At the PBE+D3(BJ) level, an I atom occupying a Se lattice site (I_Se) (8-fold site) in orthorhombic copper selenide Cu3Se2 (Cmm2) (1 in 12) (remark: doubtful: it includes the strain energy of another functional's geometry) shows a ΔE_sub of 0.16 eV. At the r²SCAN level, monoclinic NiCuAl2 intermetallic (Cm) shows an average DOS within approximately ±0.4 eV of the Fermi level of 0.236 states/eV per atom. At the GGA-PBEsol level, a Zn atom occupying an Ag lattice site (Zn_Ag) (site 2 of 3) in dyscrasite (Ag3Sb) (Pmm2) (under -0.5% of biaxial strain in the (001) plane, 16.7% Zn) shows a unit cell dimension a of 3.137 Å, a b of 4.660 Å, a cell length c of 5.152 Å, a mean dopant-site bond length (CN = 12) of 2.984 Å and a relative change in mean atomic volume of 0.310 %. According to r2SCAN+SOC, rocksalt yttrium monobismuthide (Fm-3m) has an average DOS within approximately ±0.4 eV of the Fermi level of 0.146 states/eV per atom. According to LDA, monoclinic In5AlN4AsP (Cm) has an average DOS within approximately ±0.4 eV of the Fermi level of 0.070 states/eV per atom and a ΔE_mix vs. Cm In5AlN4P2 and Cm In5AlN4As2 of -0.796 meV/atom. At the GGA-PBEsol level, trigonal Ga3PAsSb (P3m1) shows a mean atomic volume of 23.7 Å³ per atom. According to BLYP+D3(BJ), zincblende zinc monoselenide(110) surface (6.0 Å film) has a theoretical VBM–CBM gap of 2.01 eV. As measured, bulk ZnSe (F-43m) has a band gap of 2.58 eV (298 K, direct). According to GGA-PBE, hcp cobalt metal(0001) surface (P63/mmc) (14.1 Å film) has an E_vac − E_F of 4.97 eV. When it is measured, the work function is 5.1 eV (hcp, (0001) face, 300 K, photoemission). According to r2SCAN+rVV10, the (001) surface of YbSi (Cmcm) (11.5 Å film) has an E_vac − E_F of 3.54 eV. According to HSEsol, a Co atom occupying a Ga lattice site (Co_Ga) in rhombohedral gallium aluminum oxide GaAlO3 (R-3) (1 in 8) has a theoretical E_LUMO − E_HOMO of 0.000 eV, a net spin magnetisation per cell of 4 μ_B and a maximum atom-resolved spin moment of 3.016 μ_B. According to rigid-ion Morse (force field), ScAlO3 (C2/m) has a lowest ω_opt(Γ) (< 0 if imaginary) of 137.5 1/cm. At the LDA level, the (11-20) surface of Fe3CoPtNi (P3m1) (6.0 Å film) shows an E_vac − E_F of 5.31 eV. According to optB88-vdW, rocksalt indium mononitride(001) surface (18.6 Å film) (remark: doubtful) has an E_vac − E_F of 4.43 eV. At the r²SCAN level, GeCSi6 (R3) shows an average DOS within approximately ±0.4 eV of the Fermi level of 0.112 states/eV per atom. According to MACE-MPA-0+D3(BJ) (machine-learned potential), orthorhombic lithium copper hafnium selenide LiCuHf2Se5 (Cmcm) has an enthalpy of formation of -1.18 eV atom⁻¹. At the GGA-PBEsol level, V12CdHgGe2 (Fm-3) shows an enthalpy of formation of -0.06 eV atom⁻¹.